NaInP2Se6 (P-31c)
functional: r2SCAN meta-GGA
bulk modulus: 17 GPa

Ag2CdSiSe2S2 (Pc)
functional: r2SCAN meta-GGA
bulk modulus: 55 GPa

Cs2HgGeTe4 (I-42m)
functional: r2SCAN+rVV10
bulk modulus: 19 GPa

SrSCl (Cmce)
functional: r2SCAN+rVV10
bulk modulus: 45 GPa

Sr2IrZnGe6 (P4mm)
functional: r2SCAN meta-GGA
bulk modulus: 76 GPa

TiAg3 (P4/nmm)
functional: r2SCAN meta-GGA
bulk modulus: 108 GPa

InNbO4 (P2/c)
functional: r2SCAN meta-GGA
bulk modulus: 182 GPa
lab value: bulk modulus 179 GPa (powder, synchrotron X-ray diffraction under pressure)

Ba3As4O12 (Im-3m)
functional: r2SCAN meta-GGA
bulk modulus: 153 GPa